Compound  Space group  Case  Method  V/N [Å³/atom]  experiment
TiNiGe2Si2  F222  -  GGA-PBE  14.6  -
rhombohedral Zn5Se2Te3  R3m  -1.2% isotropic strain within the (0001) plane  GGA-PBEsol  25.3  -
scheelite-type NaO4I  I41/a  +3% isotropic strain within the (001) plane  optB88-vdW  15.0  unstrained NaO4I (I41/a): volume 14.18 Å³/atom (diffraction)
rhombohedral B2Te3  R-3c  -  DFT-LDA  25.1  -